First-principles data

Calculations on rubidium cadmium scandium selenide (RbCdScSe3) [P2_1/m] with HSE06 yield a calculated energy gap of 2.67 eV. With HSE06, we obtain for copper niobium oxide (CuNbO3) [R-3] a calculated energy gap of 2.41 eV. Experimentally, CuNbO3 (C2/m) has a band gap of 1.89 eV (powder, diffuse reflectance). Calculations on rubidium mercury nickel fluoride (Rb3Hg2NiF9) [P-3m1] with HSE06 yield a calculated energy gap of 2.99 eV. With HSE06, we obtain for Cs2PtBr2Cl2 [Pmm2] a calculated energy gap of 3.29 eV. With HSE06, we obtain for Sr3ZnRu2O9 [P21/c] a calculated energy gap of 2.60 eV. Calculations on Ra2FeThO6 [Fm-3m] with HSE06 yield a calculated energy gap of 0.00 eV. With HSE06, we obtain for rubidium potassium dysprosium fluoride (Rb2KDyF6) [P2_1/c] (remark: 4f levels left out) a calculated energy gap of 8.61 eV. With HSE06, we obtain for Sc11Nb3O24 [P1] a calculated energy gap of 4.52 eV. With HSE06, we obtain for francium lithium europium iodide (Fr2LiEuI6) [Fm-3m] a calculated energy gap of 0.28 eV. Calculations on rubidium silver fluoride (Rb2AgF6) [I4/mmm] with HSE06 yield a calculated energy gap of 2.05 eV. With HSE06, we obtain for sodium beryllium oxide (Na6BeO4) [P6_3mc] a calculated energy gap of 3.64 eV. Calculations on copper mercury manganese oxide (CuHgMn2O6) [C2/m] with HSE06 yield a calculated energy gap of 2.26 eV.